DFT results

Crystal & Symmetry & System & Method & Volume [Å³/atom] & expt. \\
\hline
Co3Ni3Cu2 & Pmm2 & +1% biaxial strain in the (100) plane & EAM (force field) & 11 & - \\
rock-salt HfC & Fm-3m & +1.5% uniaxial strain along [001] & SevenNet-l3i5 (machine-learned potential) & 13 & - \\
Pb3ZrO5 & I4/mcm & - & DFT (LDA) & 15 & - \\
Lu2TaNbO8 & P2 & -0.75% uniaxial strain along [100] & MACE-MPA-0+D3(BJ) (machine-learned potential) & 12 & - \\
SnSi2Ge3 & Cc & - & PET-OMAD-S (machine-learned potential) & 23 & - \\
In2GaAlSb4 & R3m & -0.5% uniaxial strain along [11-20] & DFT-PBE & 33 & - \\
ordered Ga0.75Al0.25P & Amm2 & - & PW91 & 21 & - \\
Pb5SiC2 & P3m1 & -0.75% biaxial strain in the (0001) plane & DFT-r2SCAN & 23 & - \\
ordered W0.5Mo0.5 & Cmmm & - & MACE-MPA-0 (machine-learned potential) & 16 & - \\
Co2PdNi & P-6m2 & - & EAM (force field) & 12 & - \\
Ru3Co6Ag5 & P3m1 & - & DFT-PBEsol & 13 & - \\
NbP (niobium phosphide) & I41md & - & PET-MAD-S 1.6 (machine-learned potential) & 16 & - \\
Pt2S2SeTe & Cm & -3% uniaxial strain along [010] & PBE+D3(BJ) & 20 & - \\
BaPbSn2Se6 & P4/mmm & - & DFT (LDA) & 29 & - \\
TaAlN2 & P-6 & - & SevenNet-0 (machine-learned potential) & 11 & - \\
Bi2Ru2O7 & Fd-3m & -0.5% biaxial strain in the (001) plane & PET-OMat-S+D3(BJ) (machine-learned potential) & 12 & - \\
Y2ScNbO7 & Cm & - & DFT-PBE & 16 & - \\
YScInN3 & I4mm & -2% biaxial strain in the (100) plane & SCAN & 13 & - \\
Zr4GeAlC2 & P-6m2 & - & SevenNet-0 (machine-learned potential) & 17 & - \\
HfZrGeSiO8 & P-1 & - & DFT-r2SCAN & 11 & - \\
MgZnSiO4 & Imma & -2.4% uniaxial strain along [010] & DFT-r2SCAN & 9 & - \\
ordered InSe0.5S0.5 & Pmn21 & - & MACE-MPA-0 (machine-learned potential) & 27 & - \\
AlMo & Cmmm & - & DFT-r2SCAN & 16 & - \\
YScN2 & I41/amd & - & DFT-PBE & 13 & - \\
MgCdZn2Te4 & P3m1 & - & SevenNet-l3i5 (machine-learned potential) & 33 & - \\
GaP (gallium phosphide) & - & at 4 GPa & CHGNet 0.3.0 (machine-learned potential) & 20 & GaP (F-43m) at ambient pressure: volume 20.24 Å³/atom (diffraction) \\
NaNbN2 & R-3m & -1% uniaxial strain along [1-100] & optB88-vdW & 12 & - \\
thallium indium disulfide-II & - & - & DFT-PBE & 25 & volume 23.39 Å³/atom (diffraction) \\
WZ aluminum arsenide & - & -3% biaxial strain in the (0001) plane & rev-vdW-DF2 & 22 & unstrained AlAs (F-43m): volume 22.67 Å³/atom (diffraction) \\
pyrite-type silica & - & - & PET-OMAD-S (machine-learned potential) & 7 & SiO2 (P3121): volume 12.58 Å³/atom (diffraction) \\
HfTi2NbSi4 & Pmmm & -1.2% biaxial strain in the (001) plane & DFT-PBE & 16 & - \\
PdSe (palladium(II) selenide) & P63/mmc & - & DFT-PBEsol & 18 & PdSe (P42/mbc): volume 19.50 Å³/atom (153 K, diffraction) \\